{"formula": "cervantite (diantimony tetroxide)", "xc": "BEEF-vdW", "lattice parameter a [Å]": 5.582, "lattice parameter b [Å]": 4.928, "c lattice constant [Å]": 12.019, "observed": "a = 5.434, b = 4.809, c = 11.779 Å (diffraction, on the paper's own axes)"}
{"formula": "alpha-gadolinium metal", "xc": "DFT-r2SCAN", "lattice parameter a [Å]": 3.641, "c lattice constant [Å]": 5.915, "observed": "a = 3.636, c = 5.782 Å (α, hcp, 298 K)"}
{"formula": "akermanite dicalcium magnesium disilicate", "xc": "r2SCAN+D4", "lattice parameter a [Å]": 7.799, "c lattice constant [Å]": 4.968, "observed": "a = 7.834, c = 5.008 Å (diffraction)"}
{"formula": "Li2In2GeSe6", "sg": "Cc, #9", "xc": "r2SCAN0", "lattice parameter a [Å]": 12.812, "lattice parameter b [Å]": 7.509, "c lattice constant [Å]": 12.732, "beta [°]": 109.70, "observed": "a = 12.723, b = 7.453, c = 12.67 Å (single crystal, 296 K, single-crystal diffraction, on the paper's own axes)"}
{"formula": "B2 HfRu", "sg": "Pm-3m, #221", "xc": "LAK", "lattice parameter a [Å]": 3.272, "observed": "a = 3.233 Å (diffraction)"}
{"formula": "orthorhombic BeSiN2", "sg": "Pna21", "xc": "OFR2", "lattice parameter a [Å]": 4.984, "lattice parameter b [Å]": 5.758, "c lattice constant [Å]": 4.692, "observed": "a = 4.977, b = 5.747, c = 4.674 Å (diffraction, on the paper's own axes)"}
{"formula": "Ti2Ag", "sg": "I4/mmm", "xc": "DFT-PBE", "lattice parameter a [Å]": 2.943, "c lattice constant [Å]": 12.038, "observed": "a = 2.95 Å (MoSi2 type (C11b))"}
{"formula": "YCu", "sg": "Pm-3m", "xc": "PBE+D3", "lattice parameter a [Å]": 3.428, "observed": "a = 3.476 Å (CsCl type, 298 K)"}
{"formula": "K2S", "sg": "Fm-3m", "xc": "SCAN", "lattice parameter a [Å]": 7.369, "observed": "a = 7.4 Å (cF12)"}
{"formula": "TlAsSe2", "sg": "P21/c", "xc": "r2SCAN-L", "lattice parameter a [Å]": 6.405, "lattice parameter b [Å]": 24.266, "c lattice constant [Å]": 12.725, "beta [°]": 108.10}
{"formula": "C11b Hf2Cu", "xc": "BEEF-vdW", "lattice parameter a [Å]": 3.186, "c lattice constant [Å]": 11.202, "observed": "a = 3.17, c = 11.133 Å (X-ray powder diffraction)"}
{"formula": "SrIn2As2", "sg": "P6_3/mmc, #194", "xc": "revPBE+D3", "lattice parameter a [Å]": 4.225, "c lattice constant [Å]": 18.034, "observed": "a = 4.222, c = 18.11 Å (hexagonal EuIn2P2 type, single crystal, 200 K, single-crystal X-ray diffraction)"}
{"formula": "kagome Fe3Sn2", "sg": "R-3m", "xc": "DFT (LDA)", "lattice parameter a [Å]": 5.190, "c lattice constant [Å]": 19.095, "observed": "a = 5.34, c = 19.8 Å"}
{"formula": "AgAsSe2", "sg": "R-3m, #166", "xc": "BEEF-vdW", "lattice parameter a [Å]": 3.955, "c lattice constant [Å]": 20.083, "observed": "a = 3.915, c = 20.376 Å (diffraction)"}
{"formula": "manganese distannide", "sg": "I4/mcm, #140", "xc": "r2SCAN+rVV10", "lattice parameter a [Å]": 6.689, "c lattice constant [Å]": 5.535, "observed": "a = 6.65, c = 5.43 Å (CuAl2 type (C16))"}
{"formula": "NGO", "sg": "Pnma, #62", "xc": "HSE06+D3", "lattice parameter a [Å]": 5.472, "lattice parameter b [Å]": 7.647, "c lattice constant [Å]": 5.383, "observed": "a = 5.495, b = 7.687, c = 5.418 Å (diffraction, on the paper's own axes)"}